Calculated properties

monoclinic ZrTa<sub>4</sub>C<sub>5</sub> [C2/m], (100) facet, 13.7 Å slab
functional: DFT-r2SCAN
remark: doubtful: it includes the strain energy of another functional's geometry
γ<sub>surf</sub>: 3.66 J/m2

rhombohedral ordered HgSe<sub>0.5</sub>Te<sub>0.5</sub> [R3m], zinc incorporated on the mercury sublattice (ZnHg) (next to 1 Se and 3 Te), 1/14 substitution
functional: r²SCAN+rVV10
remark: doubtful: it includes the strain energy of another functional's geometry
substitutional energy: -0.93 eV

tetragonal HfNi<sub>2</sub>Si<sub>2</sub> [I4/mmm], (100) facet, 5.6 Å slab
functional: DFT-PBEsol
remark: doubtful: it includes the strain energy of another functional's geometry
γ<sub>surf</sub>: 2.64 J/m2

monoclinic Pt<sub>2</sub>SSe<sub>2</sub>Te [Cm]
functional: PET-MAD-S 1.6 (machine-learned potential)
shear modulus (VRH average): 23.13 GPa
VRH-averaged elastic modulus E: 57.92 GPa
polycrystalline Poisson's ratio ν (Hill average): 0.252
v<sub>L</sub> (polycrystal): 2.840 km s⁻¹
transverse wave speed c<sub>T</sub> in a polycrystalline solid: 1.635 km s⁻¹
Debye temperature (elastic): 191.1 K

α-SnO, isolated sheet, 1-layer slab
functional: DFT-r2SCAN
E<sub>vac</sub> − E<sub>VBM</sub>: 5.71 eV
measured: SnO (P4/nmm): ionisation energy = 4.65 eV (film, p-type, measured in air, photoelectron spectroscopy in air)

PtNiSi [P3m1]
functional: r²SCAN+rVV10
calculated energy band gap: 0.00 eV
measured: PtNiSi (P-62m): band gap = 0 eV (metallic, no gap)

trigonal Y<sub>3</sub>Si<sub>2</sub>I [P-3m1], (11-20) facet, 6.2 Å slab
functional: DFT-PBEsol
DOS within ~0.2 eV of E<sub>F</sub>: 0.942 states/eV per atom

trigonal ordered PbS<sub>0.5</sub>Se<sub>0.5</sub> [P3m1]
functional: DFT-PBEsol
atomic volume: 27.4 Å³/atom

tetragonal TiTaNb<sub>2</sub>C<sub>4</sub> [P4mm], neutral titanium vacancy (VTi), 32-site supercell
functional: r²SCAN+rVV10+SOC
DOS within ~0.4 eV of E<sub>F</sub>: 0.268 states/eV per atom

tetragonal AuGaAl [I-4m2], indium incorporated on the gallium sublattice (InGa), (001)-oriented, in-plane biaxial strain of +4.5%, 1 of 8 sites doped
functional: DFT-PBEsol
lattice parameter a: 4.450 Å
c: 5.762 Å
average of the 10 shortest interatomic distances from the doping site: 2.941 Å
change in cell volume per atom: 1.282 %

α-LiGaO<sub>2</sub>
functional: DFT-PBEsol
atomic volume: 8.8 Å³/atom
measured: LiGaO2 (Pna21): volume = 10.75 Å³/atom (diffraction)

monoclinic Bi<sub>2</sub>Sb<sub>2</sub>S<sub>3</sub>TeSe<sub>2</sub> [Pm]
functional: rev-vdW-DF2
heat of formation: -0.35 eV per atom